DFT results

filled skutterudite Os$_4$SrSb$_{12}$ was studied in PET-OMAD-S (machine-learned potential), where its G$_{VRH}$ equals 42.87 GPa, its polycrystalline Young's modulus (Hill) equals 111.4 GPa, its elastic modulus C$_{11}$ equals 173.1 GPa, its elastic modulus C$_{12}$ equals 52.06 GPa, its elastic modulus C$_{44}$ equals 33.94 GPa and its Poisson's ratio (Voigt–Reuss–Hill average) equals 0.299.
rhombohedral K$_5$F$_3$Cl$_2$ (space group #166) (at 3 GPa) was studied in LDA, where its cell volume per atom equals 19.5 A^3/atom.
ZrSn4S10 (space group P-3m1) (+1.6% biaxial strain in the (0001) plane) was studied in LDA (VWN), where its computed band gap E$_g$ equals 0.73 eV.
rhombohedral NiBr$_2$ (space group #166) was studied in LDA, where its cell volume per atom equals 21.8 A^3/atom. Experimentally, NiBr2 (R-3m) has a volume of 24.21 Å³/atom (diffraction).
Within MACE-MPA-0 (machine-learned potential), hexagonal Co$_6$MgSi$_6$ (space group #191) (remark: without LO-TO splitting) is found to have an ω$_{max}$(Γ) of 441 cm⁻¹.
1T-SnSe2 (space group P-3m1) was studied in r2SCAN+rVV10 (remark: without LO-TO splitting), where its ω$_{max}$(Γ) equals 250 cm⁻¹.
Within PBEsol, Ba2ZrSnO6 (space group P4/mmm) is found to have a cell volume per atom of 14.4 A^3/atom.
Within PBE, trigonal Zn$_3$STe$_2$ (space group #164) is found to have a DOS within ~0.2 eV of E$_F$ of 0.348 states/eV per atom.
Within PBE, Cu3Au-type Ir$_3$Hf is found to have a mean Fermi speed of 4.805 10⁵ m/s, a G$_{VRH}$ of 155.2 GPa, a polycrystalline Young's modulus (Hill) of 392.5 GPa, an elastic modulus C$_{11}$ of 412.8 GPa, an elastic modulus C$_{12}$ of 210.9 GPa and an elastic modulus C$_{44}$ of 207.0 GPa.
Within r2SCAN, L12-ordered Pt$_3$Ni (remark: doubtful) is found to have a cell volume per atom of 14.3 A^3/atom.
TaNbP2 (space group Imm2) (-1.2% biaxial strain in the (010) plane) was studied in SevenNet-0 (machine-learned potential), where its cell volume per atom equals 15.9 A^3/atom.
In2PAs (space group P-4m2) was studied in GFN1-xTB (tight binding), where its G$_{VRH}$ equals 18.64 GPa, its polycrystalline Young's modulus (Hill) equals 50.72 GPa, its elastic modulus C$_{11}$ equals 90.83 GPa, its elastic modulus C$_{12}$ equals 39.57 GPa, its elastic modulus C$_{13}$ equals 51.67 GPa and its elastic modulus C$_{33}$ equals 76.99 GPa.
GePbCSn (space group Pmm2) was studied in PET-OMat-S (machine-learned potential), where its cell volume per atom equals 24.5 A^3/atom.
A two-dimensional (2D) nanosheet of InBiSe$_3$ was studied in LDA (remark: doubtful), where its VBM depth below vacuum equals 5.93 eV.
Within SCAN, hexagonal close-packed Rh is found to have a lowest q = 0 optical phonon frequency ν$_{opt}$ (minus sign if imaginary) of 146.1 cm⁻¹.
fcc Ti was studied in PBE, where its a equals 4.105 Å, its density equals 4.595 g/cc and its average nearest-neighbor distance equals 2.903 Å. Measurements on Ti (fcc, Fm-3m) find a = 4.02 Å (film, nanostructure, nanocrystalline, initial growth stage, ion-beam sputtered). Measurements on Ti (α (hcp), P63/mmc) find a density of 4.508 g/cm³ (298 K).
monoclinic InCu$_2$ScO$_4$ (space group #12) (+1.2% biaxial strain in the (100) plane) was studied in PBEsol, where its cell volume per atom equals 13.4 A^3/atom.
Within PBEsol, rock salt InN is found to have a G$_{VRH}$ of 104.8 GPa, a polycrystalline Young's modulus (Hill) of 263.2 GPa, an elastic modulus C$_{11}$ of 287.9 GPa, an elastic modulus C$_{12}$ of 124.9 GPa and an elastic modulus C$_{44}$ of 124.1 GPa.
thiospinel MnSc$_2$S$_4$ (-1.6% uniaxial strain along [001]) was studied in PBE, where its net spin moment equals 0.71 μB/atom.
Within PET-OMAD-S (machine-learned potential), monoclinic V$_3$Nb$_2$Ta$_2$N$_7$ (space group #12) (remark: without LO-TO splitting) is found to have an ω$_{max}$(Γ) of 653 cm⁻¹.
Within PBE, tetragonal TiZrBa$_2$O$_6$ (space group #123) is found to have an a of 5.823 Å, a unit-cell parameter c of 4.154 Å, a density of 6.009 g/cc and an average nearest-neighbor distance of 2.203 Å.
trigonal ordered Mg$_{0.25}$Zn$_{0.75}$O (space group #156) (-2% biaxial strain in the (0001) plane) was studied in PBEsol, where its lowest q = 0 optical phonon frequency ν$_{opt}$ (minus sign if imaginary) equals 69.18 cm⁻¹.
Within r2SCAN, alpha-WO$_3$ (space group #130) (remark: doubtful: it includes the strain energy of another functional's geometry) is found to have an E$_{form}$ of -2.26 eV per atom. In experiments on WO3 (P21/c), the formation enthalpy is -842.9 kJ/mol.
monoclinic Ga$_2$In$_6$Te$_3$Se$_5$ (space group #6) (-1% biaxial strain in the (001) plane) was studied in r2SCAN+D3(BJ), where its cell volume per atom equals 30.3 A^3/atom.